First-principles data

r2SCAN+rVV10 run on triclinic ordered SnS1.5Te0.5 [P1, No. 1], neutral oxygen in an interstitial position, 24-atom host supercell, chemical potentials taken from the elemental phases (remark: doubtful: it includes the strain energy of another functional's geometry) finished: energy of formation = -1.2 eV
r2SCAN run on rhombohedral Ga4RhIr2Ba [R-3m, No. 166], nickel substitutional on iridium, substitution level 1/8 finished: cell parameter a = 4.222 Å, unit-cell parameter c = 28.94 Å, ⟨dNN⟩ (dopant site, 10-fold coordination) = 2.650 Å, relative change in mean atomic volume = -0.438 %
HSE06 run on orthorhombic AISe finished: cell volume per atom = 28 Å^3/atom [expt.: AgInSe2 (I-42d): volume = 27.00 Å³/atom (diffraction)]
PBEsol run on rhombohedral ZnK4As2 [R-3m, No. 166] finished: Γ-point frequency of the computational cell's topmost phonon branch = 324.0 cm-1
HSE06 run on Sr2PdO4 [Pbam], (010) surface, 4.9 Å film finished: specific surface energy = 1.5 J/m^2
optB88-vdW run on orthorhombic NbHf3CN2 [Imm2, No. 44], (100) surface, d_slab = 11.1 Å finished: electron work function = 3.5 eV
HSE12s run on rhombohedral TlLuPo2 [R-3m, No. 166] finished: calculated band gap Eg = 0.8 eV
HSE06 run on tetragonal ZnPd5Se [P4/mmm, No. 123], chlorine substitutional on selenium, substitution level 1/4 finished: substitutional energy = 2.0 eV
PBEsol run on Hf2CN4 [P-3m1], (10-11) surface, 14.2 Å film finished: specific surface energy = 1.0 J/m^2
r2SCAN+D3(BJ) run on monoclinic Hf3S2SeTe3 [Cm, No. 8], two-dimensional (2D) nanosheet, 1 layer thick finished: ionization potential = 4.9 eV
PBEsol run on tetragonal Al3AgAu4Ca2 [P-4m2, No. 115], neutral vacant gold site (site 1 of 3), periodic cell with 30 atoms finished: N(E) within ~0.4 eV of EF = 0.418 states/eV per atom
CHGNet 0.3.0 (machine-learned potential) run on orthorhombic BaCoO3 (barium cobaltate) [Cmcm, No. 63] (remark: without LO-TO splitting) finished: highest phonon wavenumber at q = 0 (without LO–TO splitting) = 545 cm-1